compound	space group	case	observed	functional	remark	result
Ti5Fe6Ga	#65	-	-	r²SCAN	-	formation energy -0.21 eV per atom
BaCu4N2	#2	-	-	r²SCAN	-	volume 14.7 Å³ per atom
Ag2CuSO3F4	#1	-	-	HSE	-	calculated least direct gap 3.90 eV
PdTiO4	#13	-	-	r2SCANh	-	volume 10.3 Å³ per atom
AgCu2SbO4	#2	ISPIN = 1	-	r2SCAN+rVV10	-	volume 12.8 Å³ per atom
YNiRuIrPdZn	#8	-	-	r²SCAN	-	formation energy -0.47 eV per atom
Ga2TeSe	R3m	-	-	r2SCAN+rVV10	-	bulk modulus 29 GPa
NbV2O6	#1	-	-	r2SCAN+U	-	density 4.69 g/cm³; energy above competing phases 69 meV/atom
LaInSe3	Pnma	-	-	r2SCAN+rVV10	-	formation energy -1.50 eV per atom
Au2O3Se3S	#1	-	-	r2SCAN+rVV10	-	volume 19.9 Å³ per atom
HfMoRu	P4mm	-	-	r²SCAN	-	volume 16.4 Å³ per atom
Ni3Pd13	#38	-	-	r2SCAN+DMFT at 600 K with a fixed double counting	-	magnetic ions' share of the states at the poorer edge of the gap by DMFT, taken as 0 if there is no gap or a wide band sets it 0.00 %
CuWF8	#2	-	-	PET-OMat, harmonic, on a structure that the potential relaxed and DFT didn't	-	lowest optical phonon at Γ (negative if imaginary) by a learned potential 3 cm⁻¹; highest phonon at Γ without the LO shift by a learned potential 723 cm⁻¹; lowest phonon among the waves that double the cell (negative if imaginary) by a learned potential -14 cm⁻¹; most imaginary phonon (negative, or 0 if there is none) by a learned potential -14 cm⁻¹; top of the phonon spectrum by a learned potential 732 cm⁻¹
CsSr4YAs4	#1	ISPIN = 1	-	r²SCAN	-	volume 41.8 Å³ per atom
Ag2NbO3	#147	-	-	r²SCAN	-	volume 14.6 Å³ per atom
Rb3Y2(AsO4)3	#230	-	-	r²SCAN	-	formation energy -2.27 eV per atom
DyCrTeO6	#163	-	-	r2SCAN+U	4f levels left out	calculated band gap 3.20 eV
MnFeIr4Al2	P4/mmm	-	-	r²SCAN	-	density 14.21 g/cm³; cohesive energy 6.15 eV/atom; states at Fermi level 0.195 per eV per atom
chalcopyrite CdSnAs2	I-42d	-	band gap 0.26 eV	r2SCAN+rVV10	-	calculated band gap 0.00 eV
HfNiAs2	#58	-	-	r2SCAN+rVV10	-	magnetic moment 0.00 μB per atom
Sc2TiSnO6	#148	-	-	r2SCAN+rVV10	-	volume 13.5 Å³ per atom
YbSiBr6	#147	-	-	r2SCAN+rVV10	-	formation energy -1.39 eV per atom
MgZrTe3	#11	-	-	r2SCAN+rVV10	-	formation energy -1.03 eV per atom
BaSr5O6	#12	-	-	r²SCAN	-	density 5.20 g/cm³; energy above competing phases 16 meV/atom; cohesive energy 5.26 eV/atom
Nb3Mn2Pd	#141	-	-	r²SCAN	-	shear modulus 26 GPa; Young's modulus 73 GPa
CeMnNi4	#216	-	-	r²SCAN	-	density 8.64 g/cm³; energy above competing phases 6 meV/atom; cohesive energy 4.61 eV/atom; states at Fermi level 0.45 per eV per atom
CuGaO3	#15	-	-	r²SCAN	-	formation energy -1.31 eV per atom
Ni2Sb2Te5	P1	-	-	r2SCAN+rVV10	-	density 6.80 g/cm³; energy above competing phases 39 meV/atom; cohesive energy 3.28 eV/atom; states at Fermi level 0.29 per eV per atom
Ti4C	#65	-	-	r²SCAN	-	density 4.49 g/cm³; energy above competing phases 113 meV/atom; cohesive energy 5.61 eV/atom; states at Fermi level 0.85 per eV per atom
Mo3MnFe2NH2	#227	-	-	r²SCAN	-	shear modulus 88 GPa; Young's modulus 232 GPa
MnNb2N3	P-62m	-	-	r²SCAN	-	calculated band gap 0.00 eV
Rb2TiNbSe4	#156	-	-	r2SCAN+rVV10	-	shear modulus 36 GPa; Young's modulus 88 GPa